DFT results

Zn$_7$Fe in Fm$\bar{3}$m, cubic
functional: r2SCAN
V/N: 13.6 A^3/atom

CaSnO3 in Pnma
functional: a hybrid's calculation of manganese's light (HSE06 ΔSCF on r2SCAN+U's structure, scaled to measurement)
luminescence energy of divalent manganese: 2.045 eV

Al$_8$Ag in I4/mmm, tetragonal, (301) slab, slab: large
functional: RPBE
E$_{ad}$ of O using RPBE: -1.681 eV

α-AlNaO$_2$ in R$\bar{3}$m, rhombohedral
functional: r2SCAN+rVV10
CB to CB+1 separation ΔE at the CBM k-point: 3.54 eV
minimum energy spacing between the highest and second-highest valence bands near the band edge: 0.00 eV
m$_h$* along the lightest direction: 2.00 mₑ
effective hole mass m$_h$* along the direction of largest mass: 4.07 mₑ
energy separation between the VBM and the opposite-spin valence band edge: 0.00 eV
energy separation to the next band at the valence band maximum: 0.20 eV

Pt$_2$ErSi$_2$ in I4/mmm, tetragonal, V$_{Pt}^{0}$, platinum chemical potential at its upper limit
functional: r2SCAN
E$_f$: 1.47 eV

CrAlCa$_2$O$_5$ in Ima2, orthorhombic
functional: r2SCAN
incompressibility: 149 GPa

SnPdS in P2$_1$3, cubic
functional: r2SCAN
minimum site-exchange energy of two unlike atoms: 3.01 eV

Cd$_4$HgTe$_5$ in I$\bar{4}$m2, tetragonal
functional: DD-RSH-CAM with spin-orbit coupling
calculated E$_{gap}$: 1.24 eV
lab value: Cd4HgTe5 (alloy, F-43m): band gap = 1.05 eV (300 K, optical transmission)

SiSe$_2$ in P2$_1$/c, monoclinic, P$_{Se}$
functional: the study of a defect (r2SCAN+rVV10, along one configuration coordinate)
full width at half height of the defect luminescence band at room temperature: 0.35 eV
defect Huang-Rhys factor S: 7.9

D03 WTa$_3$
functional: PBEsol
rigidity modulus: 77 GPa
elastic modulus: 208 GPa

Ag3BiSe4 in C2/m, neutral Se vacancy, Se-rich
functional: r2SCAN+rVV10
E$_f$: 1.01 eV

Er2MgTe4 in Fd-3m
functional: r2SCAN+rVV10
ΔE$_f$: -1.46 eV atom⁻¹

PrCd3P3 in P63/mmc
functional: r2SCAN+rVV10
ρ: 5.69 g/cm3
energy relative to competing phases: -22 meV/atom

RhNbP in Pnma, orthorhombic, (110) slab
functional: r2SCAN
electron work function: 4.48 eV

Mg3Ag4In in R-3m
functional: r2SCAN
total magnetic moment per atom: 0.00 μB per atom

NbNpBa$_2$O$_6$ in C2/m, monoclinic
functional: r2SCAN
remark: the magnetic order is undecided
total magnetic moment per atom: 0.40 μB per atom

IrNi$_3$Si$_4$ in P2$_1$/m, monoclinic, (012) slab, nonmagnetic calculation
functional: RPBE
surface formation energy: 1.37 J m-2

GaCa$_4$Li in F$\bar{4}$3m, cubic, (111) slab
functional: r2SCAN
E$_{ad}$ (intact NH$_3$, r2SCAN): -0.78 eV

Pt$_4$Co in I4/mmm, tetragonal
functional: r2SCAN
ρ: 19.18 g/cm3
energy relative to competing phases: 32 meV/atom
atomisation energy per atom: 5.55 eV atom⁻¹
DOS at E$_F$: 1.04 per eV per atom

Y2MgNi2 in P4/mbm
functional: r2SCAN
minimum site-exchange energy of two unlike atoms: 1.09 eV

C14 HfAl2 in P63/mmc, (10-11) surface
functional: r2SCAN
surface formation energy: 1.84 J m-2

Pd$_5$Se$_8$ in F$\bar{4}$3m, cubic
functional: r2SCAN
total magnetic moment per atom: 0.00 μB per atom

FeSiO$_3$ in C2/c, monoclinic
functional: a learned potential, on slabs that it relaxed and DFT didn't
area-weighted surface energy of the Wulff shape (MLIP-relaxed slabs, no DFT relaxation): 1.06 J m-2
area fraction of the dominant facet family in the Wulff shape (MLIP-relaxed slabs, no DFT relaxation): 41 %
equilibrium crystal shape (ECS) flatness (slabs relaxed by ML potential, not DFT): 1.09
elongation of the Wulff polyhedron based on surface slabs relaxed by a machine-learned force field instead of DFT: 1.426
Wulff particle sphericity Ψ (surface slabs relaxed by a machine-learning force field, not DFT): 0.90

Ti$_3$K$_2$O$_7$ in P2$_1$/m, monoclinic
functional: r2SCAN
ρ: 3.46 g/cm3
energy relative to competing phases: -3 meV/atom
atomisation energy per atom: 6.01 eV atom⁻¹